Calculated properties

Task: estimate the HSEsol result for P replacing Se (P_Se) (site 3 of 4) in ordered PtSe1.6Te0.4 (space group #164) (1 of 24 replaced).
Answer: near-Fermi-level density of states (DOS, window half-width ≈ 0.4 eV) 0.184 states/eV per atom

Task: estimate the LAK result for Au replacing Ir (Au_Ir) in RuIr (space group #141) (1 of 16 replaced).
Answer: near-Fermi-level density of states (DOS, window half-width ≈ 0.4 eV) 0.949 states/eV per atom

Q: What does r2SCAN+rVV10 give for the (10-10) surface of Nb10Ge7 (space group P-31m) (13.4 Å film) (remark: doubtful: it includes the strain energy of another functional's geometry)?
A: The surface formation energy is 2.25 J/m2.

Task: estimate the PET-OMat-S (machine-learned potential) result for the (1 0 1) surface of Fe4Pt5Ni4 (space group #87) (6.9 Å thin film).
Answer: surface formation energy 2.37 J/m2

Q: What does HISS give for the (1 1 0) surface of RuZn4 (space group #87) (4.4 Å thin film)?
A: The near-Fermi-level density of states (DOS, window half-width ≈ 0.2 eV) is 0.293 states/eV per atom.

Q: What does DFT-HSE06 give for the (1 0 0) surface of Ag2Cu3 (space group #123) (9.8 Å thin film)?
A: The calculated electronic band gap is 0.00 eV.

Q: What does PET-OMat-S (machine-learned potential) give for IrPd2Sn4 (space group #166)?
A: The V/N is 21.5 A^3/atom.

Task: estimate the DFT (LDA) result for Pd3Cu13 (space group #38).
Answer: near-Fermi-level density of states (DOS, window half-width ≈ 0.4 eV) 0.301 states/eV per atom

Task: estimate the DFT-r2SCAN result for Cd substituting for Co in FeCo2Ga (space group Fm-3m) (1 in 16).
Answer: near-Fermi-level density of states (DOS, window half-width ≈ 0.4 eV) 0.333 states/eV per atom, spin polarization near E_F 0.51 %, net μ_spin per cell 43.06 μB and maximum spin magnetic moment on a single atom 3.032 μB

Task: estimate the DFT-r2SCAN result for a neutral Ge-on-Pd antisite (Ge_Pd) (site 2 of 5) in Pd12Ag3Ge (space group #123) (cell size N_atoms = 32).
Answer: near-Fermi-level density of states (DOS, window half-width ≈ 0.4 eV) 0.725 states/eV per atom

Q: What does PET-OMAD-S (machine-learned potential) give for Cu6Hf2ZrAs6 (space group #162)?
A: The bulk modulus K is 119 GPa.

Task: estimate the PET-OMat-S (machine-learned potential) result for Ir5RhCo10 (space group C222).
Answer: V/N 12.2 A^3/atom

Q: What does DFT-PBEsol give for Ni substituting for Al in NiAs-type AlP (space group P63/mmc) (1 in 18)?
A: The near-Fermi-level density of states (DOS, window half-width ≈ 0.4 eV) is 0.233 states/eV per atom.

Task: estimate the DFT-r2SCAN result for ordered MoAs0.25P0.75 (space group #6).
Answer: formation enthalpy -0.52 eV/atom

Task: estimate the r2SCAN+rVV10+SOC result for S substituting for Sb in CdGaSbSe (space group R3m) (1 in 13) (remark: doubtful: it includes the strain energy of another functional's geometry).
Answer: substitution energy -0.13 eV

Q: What does DFT-HSE06 give for a film with its surfaces parallel to the (100) planes of HfNbPd (thickness t ≈ 8 Å (ordered-cell indices), Pt substitution at the outermost Pd sites)?
A: The vacuum work function is 3.66 eV.

Q: What does DFT-PBEsol give for vanadium replacing Zr in Zr2Si (space group #140) (1 of 16 replaced)?
A: The substitution energy is 1.13 eV.

Q: What does HISS give for Pb3SnSe2Te2 (space group #8)?
A: The calculated direct gap E_g,dir is 0.947 eV.

Q: What does SevenNet-0 (machine-learned potential) give for Y replacing Sr (Y_Sr) in Sr3Pt (space group #149) (1 of 18 replaced)?
A: The substitution energy is 0.47 eV.

Q: What does DFT-PBEsol give for Ni replacing Ir (Ni_Ir) (site 2 of 2) in SrIr2P2 (space group #145) (1 of 18 replaced)?
A: The calculated highest occupied to lowest unoccupied eigenvalue gap is 0.000 eV.

Task: estimate the DFT-HSE06 result for the (110) surface of IrCoGe2 (space group Fm-3m) (4.2 Å film) (remark: doubtful: it includes the strain energy of another functional's geometry).
Answer: surface formation energy 0.89 J/m2

Q: What does r2SCAN+SOC give for the (1 0 0) surface of SrLa5Au6 (space group #65) (7.9 Å thin film)?
A: The near-Fermi-level density of states (DOS, window half-width ≈ 0.2 eV) is 0.760 states/eV per atom.

In the lab, NiO (R-3m) shows a band gap of 4.0 eV (powder, O K-edge x-ray emission and absorption) and an ordered moment of 1.8 μB (NaCl type, rhombohedrally distorted, for Ni).
Task: estimate the DD-r2SCANH result for NiO (space group R-3m).
Answer: calculated maximum gap around the Fermi energy 3.110 eV, calculated highest occupied to lowest unoccupied eigenvalue gap 3.110 eV and maximum spin magnetic moment on a single atom 1.622 μB

Task: estimate the DFT-HSE06 result for In3Se4 (space group #166).
Answer: near-Fermi-level density of states (DOS, window half-width ≈ 0.4 eV) 0.174 states/eV per atom